LDA run on Cs2TlIrCl6 [Fm-3m] finished: formation energy = -1.4 eV/atom
HISS run on tetragonal AlCuO2 [I-42d, #122] finished: volume = 11 Å³/atom [experiment: AlCuO2 (R-3m): volume = 10.04 Å³/atom (diffraction)]
GGA-PBEsol run on tetragonal KRb2TeH [P4/mmm, #123] finished: elastic Debye temperature = 185.6 K
GGA-PBEsol run on Li12BiSb3 [Pm-3m] finished: density = 3.924 g/cm³, mean distance to the nearest neighbour = 2.815 Å, lattice constant a = 6.528 Å, mean distance from Sb to its 8 nearest neighbours = 2.819 Å, mean distance from Bi to its 8 nearest neighbours = 2.852 Å
SevenNet-l3i5 (machine-learned potential) run on Co2Ga3 [P-3m1] finished: formation energy = -0.3 eV/atom
r²SCAN run on monoclinic ordered Cd0.25Hg0.75S0.25Se0.75 [Pm, #6] finished: density = 7.161 g/cm³, mean distance to the nearest neighbour = 2.614 Å, lattice constant a = 7.057 Å, lattice constant b = 4.316 Å, lattice constant c = 7.486 Å, β of the conventional cell = 90.03 °
HSEsol run on monoclinic BiCoMgK3O6 [C2, #5] finished: largest spin moment on one atom = 2.703 μB
r2SCAN+D3(BJ) run on gamma-TaNO, -4.5% uniaxial strain along [001] (remark: without LO-TO splitting) finished: highest zone-center phonon = 982 cm-1 [experiment: unstrained TaNO (P21/c): highest zone-centre phonon = 835 cm⁻¹ (powder, Raman at ambient conditions)]
rVV10 run on monoclinic MnCd2I2Cl4 [C2/m, #12] finished: bulk modulus = 20 GPa
r2SCAN+D3(BJ) run on trigonal ordered Cs0.5Rb1.5KAs [P3m1, #156], at 1 GPa finished: calculated band gap = 0.4 eV
HSE06 run on tetragonal MoHgSr2O6 [I4/m, #87] finished: density = 6.772 g/cm³, mean distance to the nearest neighbour = 2.070 Å, lattice constant a = 5.776 Å, lattice constant c = 8.347 Å, mean distance from the Hg site to its 6 nearest neighbours = 2.320 Å
r²SCAN run on orthorhombic CuCa2O3 [Immm, #71], +0.5% uniaxial strain along [001] finished: longest distance from O to its first shell of neighbours = 1.945 Å, mean transverse strain = -0.147 %